hybrid DFT (HSE06) run on LiPaN2 (I41/amd) finished: theoretical E_gap = 2.94 eV
G0W0 with spin-orbit coupling run on CsRb2LuNb2O8 (P-3m1) finished: theoretical E_gap = 6.87 eV
hybrid DFT (HSE06) run on PbHfO4 (P2/c) finished: theoretical E_gap = 3.12 eV
hybrid DFT (HSE06) run on δ-molybdenum mononitride (P63mc) finished: theoretical E_gap = 0.00 eV [observed: band gap = 0 eV (a metal, no gap)]
DD-r²SCANH run on silicon(IV) oxide (SiO2) (R-3m) finished: theoretical E_gap = 10.17 eV [observed: SiO2 (phase not stated): band gap = 9.0 eV (300 K)]